DFT results

C5H11NO2 [P2_1/c], at 6 gigapascals | r2SCAN+D3(BJ) (remark: doubtful) | hole effective mass (harmonic mean over directions): 3.243 m0
Cd2STe [Pmc21] | PET-OMat-S (machine-learned potential) | Hill-averaged shear modulus GH: 14.02 GPa | Hill Young's modulus EH: 37.88 GPa | ν_VRH: 0.351 | longitudinal sound velocity vl (polycrystalline): 3.442 km s⁻¹ | S-wave velocity of the polycrystalline material: 1.648 km s⁻¹ | Debye temperature from elastic constants: 175.8 K
D022 TaPd3 [I4/mmm], +0.5% biaxial strain in the (110) plane | r²SCAN | lattice parameter along the a axis: 3.904 Å | lattice constant c: 8.055 Å | density: 13.54 g cm⁻³ | mean distance to the closest neighbouring atom: 2.748 Å | shortest Pd nearest-neighbour distance: 2.748 Å | longest Pd bond length in the first coordination shell: 2.804 Å [measured: unstrained TaPd3 (I4/mmm): a = 3.88, c = 7.978 Å (diffraction)]
CoPt4Cu3 [I4/mmm] | GGA-PBEsol | S-wave velocity of the polycrystalline material: 2.214 km s⁻¹ | Debye temperature from elastic constants: 313.3 K
Sr3Pb3N2Bi2 [P-3m1], at 2 GPa | HSE (remark: doubtful: the gap is so narrow that the bands may be crossed or inverted) | theoretical bandgap: 0.14 eV
C10H12N2O8S2 [P-1], +2% (001) biaxial strain, out-of-plane dimension fixed | HSE06+D3 | theoretical smallest direct gap: 5.116 eV
NpGe3 [P4/mmm] | PBEsol+SOC | total magnetic moment per atom: 0.00 μB per atom
Pd3TeSSe4 [P3m1], (0001) in-plane biaxial strain of +1% | r2SCAN+D3(BJ) | relative change in the (0001) interplanar spacing: -1.249 %
Pb5SnZnS7 [R3m] | MACE-MPA-0 (machine-learned potential) (remark: without LO-TO splitting) | highest Γ-point phonon frequency: 265 cm^-1
LiVRhTl [F-43m] | PET-OMat-S+D3(BJ) (machine-learned potential) | V/N: 14.7 Å³ per atom
CaAs2O4 [I4/mmm] | SCAN | theoretical smallest direct gap: 1.408 eV
Ti2W2CoPt3Si8 [C2/m], at 16 gigapascals | HSE | theoretical bandgap: 0.00 eV
Zr3B4 [Immm] | SOGGA11 | heat of formation: -0.84 eV per atom
AgAuBr4 [C2/m] | r2SCAN+D3(BJ) (remark: doubtful: two programs disagree under rev-vdW-DF2) | unit cell dimension b: 6.910 Å
ordered Ba1.5Sr0.5GeO4 [Amm2], [100], [010] shear strain component = +3% | rigid-ion Morse (force field) | strain energy per atom: 1.425 meV atom⁻¹ | τ_shear: 1.069 GPa
Sc4AsTeSeS [Imma], Imma order with 100% unlike pairs | GGA-PBEsol | density of states within about 0.4 eV of the Fermi energy: 0.446 states/eV per atom | energy relative to the ordered P2/m structure: 3.223 meV atom⁻¹